First-principles data

Q: What does hybrid DFT (HSE06) give for the (112̄0) surface of TiSiC₂ in P6₃mc, No. 186 (slab thickness = 8.1 Å)?
A: The calculated band gap is 1.40 eV.

Task: estimate the DFT (PBEsol) result for the (100) surface of Si2CGe in Pmn21 (6.7 Å film).
Answer: calculated band gap 0.34 eV

Task: estimate the DFT (PBEsol) result for SnHf₃O₈ in C2/m, No. 12.
Answer: calculated band gap 2.56 eV

Experimentally, bulk In2O3 (corundum (α), R-3c) has an optical gap of 3.7 eV.
Task: estimate the HSE06@PBE result for the (0001) surface of rhombohedral indium oxide (slab thickness = 9.8 Å).
Answer: calculated band gap 2.64 eV

When PbF2 (CaF2 type, Fm-3m) is measured, the band gap is 5.0 eV (approximate).
Task: estimate the hybrid DFT (HSE06) result for cotunnite lead fluoride.
Answer: calculated band gap 5.72 eV

Q: What does HSEsol give for TiSn3S4Te2Se2 in Cm?
A: The calculated band gap is 0.00 eV.

As measured, bulk Rh (Fm-3m) has a band gap of 0 eV (a metal, no gap).
Q: What does DFT (PBEsol) give for the (110) surface of fcc rhodium (slab thickness = 8.0 Å)?
A: The calculated band gap is 0.00 eV.

Q: What does DFT (PBE) give for the (110) surface of PdNiZn2 in Pmmm (4.3 Å film)?
A: The calculated band gap is 0.00 eV.

Task: estimate the DFT (PBE) result for the (001) surface of rock-salt titanium carbide in Fm3̄m, No. 225 (slab thickness = 10.7 Å).
Answer: calculated band gap 0.00 eV

Q: What does hybrid DFT (HSE06) give for TaNbN₂ in Imm2, No. 44?
A: The calculated band gap is 0.84 eV.

Q: What does DFT (PBEsol) give for RuCo₃Al₄ in P4/mmm, No. 123?
A: The calculated band gap is 0.00 eV.

As measured, bulk Cu2O (Pn-3m) has a band gap of 2.0 eV (bulk).
Q: What does HSE03 give for the (111) surface of cuprite (cuprous oxide) (slab thickness = 5.0 Å)?
A: The calculated band gap is 1.74 eV.